formula & symmetry & system & functional & result & experiment \\
\hline
cubic AlB$_3$P$_4$ & P$\bar{4}$3m & +1% uniaxial strain along [111] & GGA-PBEsol & lattice constant a 4.795 angstrom; density 2.761 g/cc; mean nearest-neighbour distance 2.051 angstrom; shortest P–neighbor distance in the first coordination shell 2.024 angstrom; longest P bond length in the first coordination shell 2.238 angstrom & - \\
orthorhombic Pb$_2$BiNbO$_6$ & Pmm2 & - & rVV10 & lattice constant a 3.983 angstrom; lattice parameter b 8.018 angstrom; unit-cell parameter c 5.437 angstrom; density 7.768 g/cc; mean nearest-neighbour distance 2.105 angstrom & - \\
monoclinic ordered Hf$_{0.25}$Ti$_{0.75}$N & C2/m & -2% biaxial strain in the (100) plane & r²SCAN & lattice constant a 10.23 angstrom; lattice parameter b 2.996 angstrom; unit-cell parameter c 5.204 angstrom; density 7.983 g/cc; mean nearest-neighbour distance 2.104 angstrom; shortest N–neighbor distance in the first coordination shell 2.077 angstrom & - \\
boehmite (HAlO$_2$) & Cmc2$_1$ & +1.6% biaxial strain in the (010) plane & PBE+D3(BJ) & lattice constant a 2.921 angstrom; lattice parameter b 11.79 angstrom; unit-cell parameter c 3.780 angstrom; density 3.060 g/cc; mean nearest-neighbour distance 1.463 angstrom; longest O bond length in the first coordination shell 1.964 angstrom & HAlO2 (Cmc21): a = 2.876, b = 12.24, c = 3.709 Å (diffraction, on the paper's own axes); unstrained HAlO2 (diaspore, Pnma): density = 3.378 g/cm³ (298 K, X-ray density) \\
hexagonal LiPbGe & P6$_3$/mmc & - & GGA-PBEsol & lattice constant a 5.010 angstrom; unit-cell parameter c 6.082 angstrom; density 7.205 g/cc; mean nearest-neighbour distance 2.942 angstrom & - \\
monoclinic AlGa$_3$N$_2$Sb$_2$ & Cm & at 4.5 GPa & GGA-PBEsol & lattice constant a 11.87 angstrom; lattice parameter b 3.047 angstrom; unit-cell parameter c 8.517 angstrom; density 6.394 g/cc; mean nearest-neighbour distance 2.127 angstrom; shortest Al–neighbor distance in the first coordination shell 1.917 angstrom & - \\
monoclinic Ti$_5$NbN$_6$ & C2/m & - & GGA-PBEsol & lattice constant a 9.936 angstrom; lattice parameter b 2.995 angstrom; unit-cell parameter c 8.468 angstrom; density 6.062 g/cc; mean nearest-neighbour distance 2.095 angstrom; lattice parameter β (conventional cell) 115.2 deg & - \\
orthorhombic MgZn$_2$O$_3$ & Imm2 & - & GGA-PBE & lattice constant a 3.278 angstrom; lattice parameter b 9.798 angstrom; unit-cell parameter c 4.598 angstrom; density 4.566 g/cc; mean nearest-neighbour distance 1.991 angstrom; shortest O–neighbor distance in the first coordination shell 1.980 angstrom & - \\
Cd4SeTe3 & P3m1 & +2% biaxial strain in the (0001) plane & r²SCAN & lattice constant a 4.652 angstrom; unit-cell parameter c 14.70 angstrom; density 5.494 g/cc; mean nearest-neighbour distance 2.791 angstrom; shortest Se–neighbor distance in the first coordination shell 2.669 angstrom; longest Se bond length in the first coordination shell 2.769 angstrom & - \\
monoclinic indium monoselenide & - & - & PBE+D3(BJ) & lattice constant a 11.89 angstrom; lattice parameter b 4.140 angstrom; unit-cell parameter c 4.502 angstrom; density 6.212 g/cc; mean nearest-neighbour distance 2.689 angstrom; lattice parameter β (conventional cell) 110.8 deg & InSe (phase not stated): density = 5.55 g/cm³ \\
rhombohedral HgGaSn$_2$O$_6$ & R3 & +3% biaxial strain in the (0001) plane & GGA-PBEsol & lattice constant a 5.683 angstrom; unit-cell parameter c 13.69 angstrom; density 7.855 g/cc; mean nearest-neighbour distance 2.106 angstrom; shortest O–neighbor distance in the first coordination shell 2.015 angstrom; longest O bond length in the first coordination shell 2.285 angstrom & - \\
monoclinic Cs$_3$KAg$_2$Sb$_2$ & Pm & +3% biaxial strain in the (001) plane & GGA-PBE & lattice constant a 7.139 angstrom; lattice parameter b 7.002 angstrom; unit-cell parameter c 7.192 angstrom; density 4.348 g/cc; mean nearest-neighbour distance 3.289 angstrom; shortest Cs–neighbor distance in the first coordination shell 3.868 angstrom & - \\